First-principles data

formula, space group, case, observed, theory, remark, calculated electronic band gap [eV]
W3SnS7Se, "P3m1, No. 156", -, -, HSE06+D3(BJ), doubtful, 0.3
rock-salt ZrN, "Fm-3m, No. 225", +1.5% uniaxial strain along [111], "unstrained ZrN (NaCl type, Fm-3m): band gap 0 eV (a metal, no gap)", HSE, -, 0.0
Cu2ZnSnS3Se, "P1, No. 1", +2% uniaxial strain along [010], -, DFT-LDA, doubtful: the gap is so narrow that the bands may be crossed or inverted, 0.0
TiAs, "P-6m2, No. 187", -1% biaxial strain in the (0001) plane, "unstrained TiAs (P63/mmc): band gap 0 eV (metallic, no gap)", PBEsol+DMFT, -, 0.0
ordered Mg0.25Zn0.75Te, "P-43m, No. 215", -1.5% biaxial strain in the (110) plane, "unstrained Mg0.25Zn0.75Te (alloy, F-43m): band gap 2.4 eV (UV-vis-NIR transmittance)", DD-RSH-CAM, -, 2.7
ordered Mo0.5W0.5Al2, "Cmmm, No. 65", -, -, DFT-LDA, -, 0.0
ScPb2TaO6, Amm2, -, -, HSE, -, 3.9
Rb3LaBr6, "C2/m, No. 12", on the lattice of Rb3LaCl6, -, DD-RSH-CAM, -, 7.5